Simulation summary

## tetragonal MgZr2N3I [P4/mmm]
DFT-PBEsol results
calculated band gap: 0.0 eV

## monoclinic CdSnO2 [P21/m]
HSE06@PBE results
calculated band gap: 1.1 eV

## cubic AgAu3 [Pm-3m], lattice fixed to that of CuAu3
PET-OMat-S (machine-learned potential) results
VRH shear modulus G: 31.00 GPa
E_Hill: 88.24 GPa
elastic stiffness c11: 212.7 GPa
elastic stiffness c12: 181.6 GPa
elastic stiffness c44: 49.04 GPa
VRH Poisson's ratio: 0.423

## monoclinic Ta3VS10 [Pm], P = 5 GPa
DFT-PBEsol results
density of states within about 0.4 eV of the Fermi energy: 0.325 states/eV per atom

## CsCl-type IrAl
DFT-PBEsol results
remark: doubtful
density of states within about 0.2 eV of the Fermi energy: 0.268 states/eV per atom
mean Fermi speed: 4.582 10⁵ m/s

## monoclinic PdCrO2 [C2/m], +1.5% [010] uniaxial strain
revPBE results
density of states within about 0.4 eV of the Fermi energy: 0.253 states/eV per atom
highest spin moment of any atom: 2.571 Bohr magnetons
experimental value: unstrained PdCrO2 (delafossite, R-3m): ordered moment = 2.2 μB (single crystal, for Cr, 2 K, single-crystal neutron diffraction)

## body-centered cubic Mo
DFT-PBE results
density of states within about 0.2 eV of the Fermi energy: 0.615 states/eV per atom
mean Fermi speed: 8.055 10⁵ m/s
VRH shear modulus G: 121.2 GPa
E_Hill: 315.3 GPa
elastic stiffness c11: 468.8 GPa
elastic stiffness c12: 161.2 GPa
experimental value: shear modulus = 119.64 GPa (polycrystal, 298 K), Young's modulus = 331 GPa (298 K), C11 = 441 GPa (cubic, single crystal, 298 K, adiabatic), C12 = 168 GPa (single crystal, 298 K)

## orthorhombic Pb2TiSnO6 [Pmm2]
DFT-PBE results
remark: without LO-TO splitting
highest-frequency Γ mode without LO–TO splitting: 691 cm-1